{"formula": "monoclinic Mg2ZnN2 (magnesium zinc nitride)", "sg": "C2/m, #12", "case": "neutral Cu interstitial, cell size N_atoms = 40", "xc": "optB86b-vdW", "calculated energy separation between the highest filled and lowest empty states [eV]": 0.000}
{"formula": "(101) tetragonal intermetallic PtNi8 surface", "sg": "I4/mmm, #139", "case": "thickness t = 12.8 Å", "xc": "r²SCAN", "calculated band gap E_g [eV]": 0.00}
{"formula": "Pt2AgGe", "sg": "C2/m", "xc": "HSE06", "mean atomic volume [Å^3/atom]": 15.9}
{"formula": "monoclinic PdCo2Ta4Se12 (palladium cobalt tantalum selenide)", "sg": "C2/m, #12", "case": "2D sheet, 1 monolayer", "xc": "rev-vdW-DF2", "remark": "doubtful", "workfunction [eV]": 5.28}
{"formula": "Ni8N", "sg": "Fm-3m", "case": "(111) surface, 4.1 Å film", "xc": "optPBE-vdW", "remark": "doubtful: it includes the strain energy of another functional's geometry", "E_surf [J/m^2]": 2.00}
{"formula": "face-centered cubic Au", "case": "Ge at a substitutional site, 1/27 substitution", "xc": "r²SCAN+SOC", "remark": "doubtful", "average DOS within approximately ±0.4 eV of the Fermi level [states/eV per atom]": 0.275}
{"formula": "tetragonal intermetallic Nb3Ru7Ir2", "sg": "P-4m2, #115", "case": "neutral vacant Ru site (site 1 of 4), cell size N_atoms = 48", "xc": "r²SCAN+D3(BJ)-ATM", "average DOS within approximately ±0.4 eV of the Fermi level [states/eV per atom]": 0.934}
{"formula": "(110) M-GdTaO4 surface", "case": "thickness t = 4.8 Å", "xc": "r²SCAN", "net magnetization [μB/atom]": 1.17}
{"formula": "(001) B1 CrN surface", "case": "thickness t = 6.1 Å", "xc": "rMS-RPBEl", "remark": "not the ground state; doubtful", "E_surf [J/m^2]": 1.34}
{"formula": "tetragonal intermetallic SrMgAg", "sg": "P4/nmm, #129", "xc": "PET-OMat-S (machine-learned potential)", "incompressibility [GPa]": 27}
{"formula": "(001) orthorhombic intermetallic IrAg2Zn8 surface", "sg": "Immm, #71", "case": "thickness t = 17.0 Å", "xc": "LDA", "remark": "doubtful: it includes the strain energy of another functional's geometry", "E_surf [J/m^2]": 1.57}
{"formula": "orthorhombic Ca2CdSb2 (calcium cadmium antimonide)", "sg": "Pnma, #62", "case": "(010) surface, thickness t = 4.6 Å", "xc": "HSE06", "ionization potential (IP) [eV]": 4.35}
{"formula": "tetragonal intermetallic V3Mn2Fe", "sg": "P4/mmm, #123", "xc": "PBEsol", "polycrystalline shear wave velocity [km/s]": 3.799, "Debye temperature derived from elastic moduli [K]": 562.3}
{"formula": "monoclinic Sc8As4S3", "sg": "C2/m, #12", "case": "W dopant on a Sc site (next to 2 As and 3 S), 1/16 substitution", "xc": "LDA", "remark": "doubtful: it includes the strain energy of another functional's geometry", "energy of substitution [eV]": 4.40}
{"formula": "monoclinic Bi3GaS3Te3", "sg": "Pm, #6", "xc": "HSE06", "calculated band gap E_g [eV]": 1.08}
{"formula": "CsHg2TlTe4", "sg": "I222", "xc": "LAK", "calculated band gap E_g [eV]": 1.24}
{"formula": "cubic intermetallic Mn2IrAl", "sg": "F-43m, #216", "case": "neutral Mn-on-Ir antisite defect, cell size N_atoms = 32", "xc": "r²SCAN", "average DOS within approximately ±0.4 eV of the Fermi level [states/eV per atom]": 0.389, "spin polarisation in the vicinity of the Fermi level [%]": -5.04, "net μ_spin per cell [Bohr magnetons]": 65.14, "maximum atom-resolved spin moment [Bohr magnetons]": 3.983}
{"formula": "orthorhombic NaCuZrTe3 (sodium copper zirconium telluride)", "sg": "Pnma, #62", "case": "(001) surface, thickness t = 10.8 Å", "xc": "HSE06", "calculated direct band gap [eV]": 0.887}
{"formula": "tetragonal BaGaAlTe4 (barium gallium aluminum telluride)", "sg": "P4/nbm, #125", "case": "(100) surface, thickness t = 8.4 Å", "xc": "BEEF-vdW", "ionization potential (IP) [eV]": 5.74}
{"formula": "tetragonal Cs2SnBr2Cl4", "sg": "I4/mmm, #139", "case": "Te dopant on a Br site, 1/8 substitution", "xc": "r²SCAN+D3(BJ)", "net μ_spin per cell [Bohr magnetons]": 1, "maximum atom-resolved spin moment [Bohr magnetons]": 0.442}
{"formula": "monoclinic TiV2WSi8 (titanium vanadium tungsten silicide)", "sg": "P2, #3", "case": "neutral vacant Si site (site 1 of 8), cell size N_atoms = 36", "xc": "r²SCAN", "average DOS within approximately ±0.4 eV of the Fermi level [states/eV per atom]": 0.402}
{"formula": "monoclinic HfSbSe4", "sg": "C2/m, #12", "xc": "optB88-vdW", "mean atomic volume [Å^3/atom]": 27.0}
{"formula": "CoC4N2H4Cl2", "case": "neutral N-on-C antisite defect in a sheet, supercell size: 26 atoms, reference: pure elements", "xc": "LDA", "remark": "doubtful: it includes the strain energy of another functional's geometry", "defect formation energy [eV]": -0.14}
{"formula": "tetragonal Al5AsSb4", "sg": "I-4, #82", "case": "neutral H interstitial, supercell size: 40 atoms, reference: pure elements", "xc": "LDA", "remark": "doubtful: it includes the strain energy of another functional's geometry", "defect formation energy [eV]": 1.41}
{"formula": "Cu2ZnBr4", "sg": "I-42m", "xc": "HSE06", "mean atomic volume [Å^3/atom]": 26.8}
{"formula": "cubic intermetallic ScNi4Cd", "sg": "F-43m, #216", "case": "Co dopant on a Ni site, 1/16 substitution", "xc": "PBEsol+DMFT", "largest lasting magnetic moment of any d shell in the paramagnetic regime [Bohr magnetons]": 0.780, "largest unscreened (instantaneous) d-shell local moment [Bohr magnetons]": 1.556}
{"formula": "AgGaO2", "sg": "I-42d", "xc": "HSE06", "mean atomic volume [Å^3/atom]": 13.7, "experiment": "AgGaO2 (Pna21): volume 13.59 Å³/atom (293 K, diffraction)"}
{"formula": "tetragonal Pu2SbP", "sg": "P4/mmm, #123", "xc": "r²SCAN", "mean atomic volume [Å^3/atom]": 27.5}
{"formula": "monoclinic BiMnSe3 (bismuth manganese selenide)", "sg": "P21/m, #11", "case": "(100) surface, thickness t = 12.0 Å", "xc": "mBEEF", "workfunction [eV]": 5.09}
{"formula": "LaNiO3", "sg": "R-3c", "xc": "PBEsol+DMFT", "largest lasting magnetic moment of any d shell in the paramagnetic regime [Bohr magnetons]": 0.575, "largest unscreened (instantaneous) d-shell local moment [Bohr magnetons]": 1.355}
{"formula": "V2Nb2C3Si", "sg": "P3m1", "xc": "HSE06", "average DOS within approximately ±0.4 eV of the Fermi level [states/eV per atom]": 0.398}
{"formula": "Rb2In2As2O", "sg": "C2/m", "xc": "PBEsol", "remark": "doubtful", "ε_s": 15.0}